First-principles data

Within HSE06@PBE, the (010) surface plane of orthorhombic AlNbO4 (aluminum niobate) in Cmmm (12.9 Å thin film) is found to have a theoretical minimum direct band gap of 3.571 eV.
Within HSE06@PBE, the (010) surface plane of cerussite (lead carbonate) (7.7 Å thin film) is found to have a theoretical minimum direct band gap of 5.133 eV. In the lab, bulk PbCO3 (Pnma) shows a band gap of 4.4 eV.
tetragonal Li2ScInO4 in I-4m2 was studied in HSE06, where its theoretical minimum direct band gap equals 5.047 eV.
Within HSE06@PBE, alpha-quartz silica (0001) (12.7 Å thin film) is found to have a theoretical minimum direct band gap of 5.785 eV. Experimentally, bulk SiO2 (P42/mnm) has an optical gap of 8.75 eV (single crystal, 290 K, optical absorption threshold).
Within LDA, beta-lithium gallate (100) (8.1 Å thin film) is found to have a theoretical minimum direct band gap of 1.956 eV. When bulk LiGaO2 (Pna21) is measured, the band gap is 5.6 eV (powder, optical band gap).
Within PBE, monoclinic Pb3CdTe4 (100) in C2/m (7.3 Å thin film) is found to have a theoretical minimum direct band gap of 0.634 eV.
Within r2SCAN, orthorhombic Ga3PAs2 (010) in Imm2 (11.8 Å thin film) is found to have a theoretical minimum direct band gap of 1.702 eV.
The (001) surface of SnS2 in Fd-3m (10.6 Å film) was studied in HSE06@PBE, where its theoretical minimum direct band gap equals 1.739 eV. In the lab, bulk SnS2 (CdI2 type (C6), P-3m1) shows a smallest direct gap of 2.88 eV (direct transition, optical absorption).
The (100) surface of In3PAsSb in Imm2 (4.4 Å film) was studied in HSE06, where its theoretical minimum direct band gap equals 1.708 eV.
Within HSE06@PBE, CuPt-ordered Ga2PAs in R3m is found to have a theoretical minimum direct band gap of 1.989 eV. Experimentally, GaP0.5As0.5 (alloy, F-43m) has a smallest direct gap of 2.04 eV (polycrystal, 1e+17 carriers per cm³, 300 K, electroreflectance).
Within r2SCAN, tetragonal Li2ClF (110) in P4/mmm (21.2 Å thin film) is found to have a theoretical minimum direct band gap of 7.174 eV.
Within HSE06@PBE, a 2D sheet of 1T-tin diselenide in P-3m1 (4 layers thick) is found to have a theoretical minimum direct band gap of 1.478 eV. Experiment gives bulk SnSe2 (P-3m1) a smallest direct gap of 1.62 eV (optical measurement).
The (11-20) surface of AlBNP in P3m1 (7.9 Å film) was studied in HSE06@PBE, where its theoretical minimum direct band gap equals 2.505 eV.
trigonal TiSiC2 (11-20) in P3m1 (8.1 Å thin film) was studied in PBE, where its theoretical minimum direct band gap equals 1.003 eV.
Within PBEsol, zincblende gallium antimonide (110) (13.0 Å thin film) is found to have a theoretical minimum direct band gap of 0.668 eV. Experiment gives bulk GaSb (zinc blende, F-43m) a band gap of 0.81 eV (0 K, low-temperature photoluminescence).
trigonal In3PAs2 (11-20) in P3m1 (4.3 Å thin film) was studied in HSEsol, where its theoretical minimum direct band gap equals 2.332 eV. Experimentally, bulk In3PAs2 (alloy, F-43m) has a band gap of 0.7 eV (0 K, transmission edge and photoluminescence).
Within r2SCAN, the (010) surface plane of orthorhombic GeSe2 (germanium diselenide) in Fdd2 (10.1 Å thin film) is found to have a theoretical minimum direct band gap of 1.370 eV. Measurements on bulk GeSe2 (P21/c) find a band gap of 2.5 eV (crystalline).
trigonal In2GaPAs2 (11-20) in P3m1 (8.4 Å thin film) was studied in HSE06, where its theoretical minimum direct band gap equals 1.673 eV.
Within PBEsol, the (010) surface of Ga2AlAs3 in Imm2 (6.0 Å film) is found to have a theoretical minimum direct band gap of 0.709 eV.
Within HSE06, 3R-MoS2 in R3m is found to have a theoretical minimum direct band gap of 2.265 eV.
rhombohedral BiSbSe3 in R3m was studied in HSE06 (remark: doubtful: the step to a band edge, which was taken from another method's bands, may not hold here), where its theoretical minimum direct band gap equals 0.215 eV.
The (100) surface of SrHBr in P4/nmm (10.5 Å film) was studied in HSE06@PBE, where its theoretical minimum direct band gap equals 4.678 eV.
Within HSE06@PBE, tetragonal germanium dioxide is found to have a theoretical minimum direct band gap of 2.956 eV. When it is measured, the band gap is 4.6 eV (rutile).
Within PBE0@PBE, monoclinic In3GaSe3S in Pm is found to have a theoretical minimum direct band gap of 1.805 eV.
A sheet of Ge2SeTe in P21/m (1 layer) was studied in HSE06@PBE, where its theoretical minimum direct band gap equals 0.966 eV.
Within revTPSS, the (10-10) surface of Sc2GaN3 in P-3m1 (10.9 Å film) is found to have a theoretical minimum direct band gap of 1.358 eV.
Within HSE06@PBE, a 2D sheet of guanajuatite (bismuth selenide) (2 layers thick) is found to have a theoretical minimum direct band gap of 1.607 eV. Experimentally, Bi2Se3 (tetradymite-type, 6 quintuple layers, R-3m) has an optical gap of 0.5 eV (few layers, film, 6 layers, optical absorption).
diamond cubic silicon (001) (hydrogen-terminated film, 16.3 Å thick) was studied in HSE06@PBE, where its theoretical minimum direct band gap equals 1.519 eV. When bulk Si (Fd-3m) is measured, the smallest direct gap is 3.4 eV (298 K, at Γ).
Within HSE06@PBE, trigonal InGaN2 (11-20) in P3m1 (5.0 Å thin film) is found to have a theoretical minimum direct band gap of 1.624 eV. Measurements on In0.5Ga0.5N (alloy, wurtzite, P63mc) find a band gap of 1.75 eV (film, 295 K, optical absorption).
monoclinic GaAlAs2 (010) in Cm (4.0 Å thin film) was studied in HSE06@PBE, where its theoretical minimum direct band gap equals 2.610 eV.
Within HSE06@PBE, tetragonal GeS2 (germanium disulfide) in P4_2/nmc is found to have a theoretical minimum direct band gap of 2.286 eV.
A sheet of InSe in R3m (3 layers) was studied in HSE06@PBE, where its theoretical minimum direct band gap equals 1.427 eV. As measured, bulk InSe (rhombohedral, R3m) has a smallest direct gap of 1.35 eV.